Simulation summary

PET-OMat-S (machine-learned potential) gives In₂PSb (P3m1) a volume of 31.4 Å³/atom. GGA-PBEsol gives CdSnAsP (I2₁2₁2₁) a volume of 26.5 Å³/atom. In the lab, GaN (P63mc) shows a volume of 11.52 Å³/atom (diffraction). r²SCAN gives beta-GaN a volume of 11.4 Å³/atom. In the lab, GaP (F-43m) shows a volume of 20.24 Å³/atom (diffraction). PBEsol+D3 gives GaP a volume of 20.3 Å³/atom.